First-principles data

[PBE] NaBiO2 (space group P2_1/m, No. 11): theoretical band gap = 1.46 eV
[LDA] B27 TiSi, neutral C_i center, supercell of 32 atoms: density of states N(E) averaged over approximately EF ± 0.4 eV = 0.454 states/eV per atom
[EAM (force field)] Fe2Co2PtNi7 (space group Pmm2, No. 25): K0 = 172 GPa
[LDA] 2H-WTe2: theoretical band gap = 0.72 eV; vs measured: WTe2 (1T', 6-layer polytype): band gap 0.06 eV (quantum spin Hall monolayer on bilayer graphene/6H-SiC, scanning tunneling spectroscopy)
[HSE06] (0001) hexagonal GeO2 surface, 5.7 Å thick: theoretical min. direct gap = 3.571 eV; vs measured: bulk GeO2 (hexagonal, quartz type, P3121): band gap 6.6 eV
[PET-OMat-S (machine-learned potential)] Mo6MnFeAl4 (space group I4mm): K0 = 176 GPa
[LDA] double perovskite LiBa2ReO6: average volume per atom = 12.6 Å³ per atom
[PBE] GeSi2N4 (space group P2_1/m, No. 11): lattice parameter a = 7.788 Å, length of lattice vector b = 2.983 Å, lattice constant c = 7.819 Å
[PBEsol] cubic diamond (C): average volume per atom = 5.6 Å³ per atom; vs measured: volume 5.67 Å³/atom (diffraction)
[PBEsol] (110) Fe3MnPtNi surface (space group P4mm, No. 99), 5.4 Å thick: density of states N(E) averaged over approximately EF ± 0.2 eV = 1.182 states/eV per atom, spin polarization P close to the Fermi level = -47.10 %, largest atomic spin magnetic moment = 3.671 μB
[PBE+D3] MgCdSSe (space group Pmm2), Sb substituting for Se (site 1 of 3), 1 in 6 (remark: doubtful: it includes the strain energy of another functional's geometry): energy of substitution = 3.25 eV
[PBEsol] Bi3SbO4Br4, freestanding sheet (remark: doubtful: the cell and its end members may not have kept one structure): alloy formation energy referenced to the corresponding BiOBr and SbOBr sheets = -4.795 meV/atom
[PBEsol] (110) Fe2PtPd surface (space group Pmmm, No. 47), 8.7 Å thick: surface energy γ = 2.05 J/m2
[PBE] (010) CoNiGeSi surface (space group Pmn2_1, No. 31), 15.8 Å thick: WF = 4.48 eV
[PBEsol] (010) GaAl3PSb3 surface (space group Cm, No. 8), 10.6 Å thick: theoretical band gap = 0.47 eV
[PBEsol] (010) NaBS2 surface (space group P2_1/c, No. 14), 8.2 Å thick: electron affinity (EA) = 3.01 eV